Calculated properties

Calculations on CuNiO2 [P3121] with r²SCAN yield a net spin moment of 0.2 Bohr magnetons per atom.
Calculations on orthorhombic ZrOsSi [Ima2, No. 46] with r²SCAN yield a calculated energy gap of 0.0 eV. In experiments on ZrOsSi (Pnma), the band gap is 0 eV (a metal, no gap).
Calculations on monoclinic LiLaAs2 [P2_1/m, No. 11] with r²SCAN yield a net spin moment of 0.0 Bohr magnetons per atom.
Calculations on Be2AlCN [R3m] with r²SCAN+rVV10 yield a mean atomic volume of 8 Å³ per atom.
Calculations on δ′-Ti2N [I41/amd] with r²SCAN yield an enthalpy of formation of -1.4 eV atom⁻¹. Measurements on Ti2N (P42/mnm) find a formation enthalpy of -397.4 kJ/mol (handbook value quoted as experimental).
With GGA-PBE, we obtain for triclinic Tm4Nb2O11 [P-1, No. 2] a mass per unit volume of 8.25 g/cm^3.
With r²SCAN, we obtain for NaAlH4 [I41/a] a mass per unit volume of 1.32 g/cm^3, a decomposition energy ΔEd (compound minus competing phases) of -14 meV per atom and an atomization energy per atom of 2.54 eV atom⁻¹. In the lab, it shows a density of 1.28 g/cm³ (tetragonal).
With GGA-PBE, we obtain for monoclinic CaGe2F6 [C2/c, No. 15] a mean atomic volume of 23 Å³ per atom.
With r²SCAN+rVV10, we obtain for monoclinic silver diphosphide (AgP2) [P2_1/c, No. 14] an enthalpy of formation of 0.0 eV atom⁻¹. In the lab, AgP2 (P21/c) shows a formation enthalpy of -11 kcal/mol (298 K).
Calculations on orthorhombic LaSbTe [Pnma, No. 62] with HSE yield a calculated energy gap of 0.5 eV.
With HSE, we obtain for LiTmO2 [I41/amd] (remark: 4f levels left out) a calculated energy gap of 6.0 eV.
Calculations on monoclinic iron(II) orthophosphate (Fe3(PO4)2) [P2_1/c, No. 14] with r²SCAN+U yield a B0 of 75 GPa, a shear modulus of 25 GPa and a Young's modulus E of 67 GPa.
Calculations on monoclinic tungsten(III) fluoride (WF3) [C2/m, No. 12] with r²SCAN+U+rVV10 yield a mass per unit volume of 7.41 g/cm^3 and a decomposition energy ΔEd (compound minus competing phases) of 111 meV per atom.
Calculations on Ca2Pt2In [C2/c] with r²SCAN yield a mass per unit volume of 8.58 g/cm^3, a decomposition energy ΔEd (compound minus competing phases) of -34 meV per atom, an atomization energy per atom of 4.57 eV atom⁻¹ and a Fermi-level density of states of 0.32 per eV per atom.
Calculations on cubic Mg3WN4 [P-43m, No. 215] with r²SCAN yield an enthalpy of formation of -0.5 eV atom⁻¹.
Calculations on tetragonal Ca2RhH5 [I4mm, No. 107] with r²SCAN yield an enthalpy of formation of -0.7 eV atom⁻¹.
With GGA-PBE, we obtain for tetragonal K2NiCoF6 [P4/mmm, No. 123] a calculated energy gap of 0.7 eV.
Calculations on Bi3Ni6S5 [Cm] with r²SCAN+rVV10 yield a mass per unit volume of 7.89 g/cm^3, a decomposition energy ΔEd (compound minus competing phases) of 62 meV per atom, an atomization energy per atom of 4.07 eV atom⁻¹ and a Fermi-level density of states of 0.45 per eV per atom.
Calculations on cubic SrReO3 [Pm-3m, No. 221] with HSE yield a calculated smallest direct gap of 2.82 eV and a mass per unit volume of 8.53 g/cm^3.
Calculations on monoclinic Na3Bi3O8 [Pm, No. 6] with r²SCAN yield a mean atomic volume of 14 Å³ per atom.
With r²SCAN, we obtain for cubic Rb2KAlF6 [Fm-3m, No. 225] a mean atomic volume of 16 Å³ per atom.
Calculations on Mn2IrPd [P4/mmm] with GGA-PBE yield a mean atomic volume of 14 Å³ per atom.
With r²SCAN+U, we obtain for NaV2F6 [P312] a mass per unit volume of 3.71 g/cm^3.
With r²SCANh, we obtain for rhombohedral RbKNb2O6 [R3m, No. 160] a mean atomic volume of 13 Å³ per atom.